Se replacing Te (Se<sub>Te</sub>) in cinnabar-type HgTe (1 in 12) was studied in PBEsol, where its calculated width of the largest electronic gap close to E<sub>F</sub> equals 0.345 eV and its calculated electronic gap between occupied and empty levels equals 0.345 eV. Measurements on undoped HgTe (F-43m) find a band gap of 0.0 eV (300 K).
Within HSE06+D3(BJ), N replacing C (N<sub>C</sub>) (site 1 of 5) in SnC (P3m1) (6.67% N) is found to have a calculated width of the largest electronic gap close to E<sub>F</sub> of 0.906 eV and a calculated electronic gap between occupied and empty levels of 0.000 eV.
Within HSEsol, LiAgCl2 (I41/amd) is found to have a calculated width of the largest electronic gap close to E<sub>F</sub> of 2.933 eV and a calculated electronic gap between occupied and empty levels of 2.933 eV.
Br replacing Te (Br<sub>Te</sub>) in Sb<sub>2</sub>Se<sub>2</sub>Te (R3m) (under +2% of biaxial strain in the (0001) plane, 1 in 7) was studied in PBE+D3(BJ) (remark: doubtful), where its calculated width of the largest electronic gap close to E<sub>F</sub> equals 0.289 eV.
Within PBEsol, a neutral N vacancy (V<sub>N</sub>) (site 2 of 2) in phenacite-type Ge<sub>3</sub>N<sub>4</sub> (28-atom cell) is found to have a calculated width of the largest electronic gap close to E<sub>F</sub> of 1.324 eV and a calculated electronic gap between occupied and empty levels of 0.000 eV.
β-Y<sub>2</sub>Si<sub>2</sub>O<sub>7</sub> was studied in PBE, where its calculated width of the largest electronic gap close to E<sub>F</sub> equals 4.972 eV and its calculated electronic gap between occupied and empty levels equals 4.972 eV.
Within r²SCAN, a neutral P vacancy in InGaPSb (P2221) (32-atom cell) is found to have a calculated width of the largest electronic gap close to E<sub>F</sub> of 0.660 eV and a calculated electronic gap between occupied and empty levels of 0.000 eV.
Hf replacing Al (Hf<sub>Al</sub>) (6-fold site) in YAl<sub>4</sub>N<sub>5</sub> (C2/m) (1 in 24) was studied in PBEsol, where its calculated width of the largest electronic gap close to E<sub>F</sub> equals 1.662 eV and its calculated electronic gap between occupied and empty levels equals 0.000 eV.
Within GFN1-xTB (tight binding), Cl replacing S (Cl<sub>S</sub>) (site 1 of 4) in ordered W<sub>0.5</sub>Mo<sub>0.5</sub>S<sub>2</sub> (P-3m1) (4.17% Cl) is found to have a calculated width of the largest electronic gap close to E<sub>F</sub> of 0.968 eV and a calculated electronic gap between occupied and empty levels of 0.000 eV. In experiments on undoped W0.5Mo0.5S2 (alloy, P63/mmc), the band gap is 1.4 eV (photoluminescence at ambient conditions).
Within SCAN, neutral interstitial Al (Al<sub>i</sub>) in ordered In<sub>0.2</sub>Al<sub>0.8</sub>P<sub>0.6</sub>As<sub>0.4</sub> (Cm) (30-atom cell) is found to have a calculated width of the largest electronic gap close to E<sub>F</sub> of 0.577 eV and a calculated electronic gap between occupied and empty levels of 0.000 eV.
A neutral Cu interstitial (Cu<sub>i</sub>) in Li<sub>2</sub>ZrF<sub>6</sub> (P-31m) (27-atom cell) was studied in PBEsol, where its calculated width of the largest electronic gap close to E<sub>F</sub> equals 1.748 eV and its calculated electronic gap between occupied and empty levels equals 0.161 eV.
Within r²SCAN, SiO<sub>2</sub> (P1) is found to have a calculated width of the largest electronic gap close to E<sub>F</sub> of 6.508 eV and a calculated electronic gap between occupied and empty levels of 6.508 eV. Measurements on SiO2 (phase not stated) find a band gap of 9.0 eV (300 K).
Within HSE06@PBE, N replacing O (N<sub>O</sub>) (next to 2 Ta) in TaNbO<sub>5</sub> (Pm) (1 in 20) (remark: doubtful) is found to have a calculated width of the largest electronic gap close to E<sub>F</sub> of 2.108 eV.
ordered Hf<sub>0.5</sub>Zr<sub>0.5</sub>NCl (R3m) was studied in PBE+D3(BJ), where its calculated width of the largest electronic gap close to E<sub>F</sub> equals 1.927 eV and its calculated electronic gap between occupied and empty levels equals 1.927 eV.
K<sub>3</sub>BaSe<sub>2</sub>Cl (P4/mmm) was studied in LDA, where its calculated width of the largest electronic gap close to E<sub>F</sub> equals 0.853 eV and its calculated electronic gap between occupied and empty levels equals 0.853 eV.
Within mBJ, ordered Mg<sub>0.5</sub>Zn<sub>0.5</sub>O (P3m1) is found to have a calculated width of the largest electronic gap close to E<sub>F</sub> of 3.342 eV and a calculated electronic gap between occupied and empty levels of 3.342 eV. In the lab, Mg0.5Zn0.5O (alloy, P63mc) shows a band gap of 4.5 eV (film).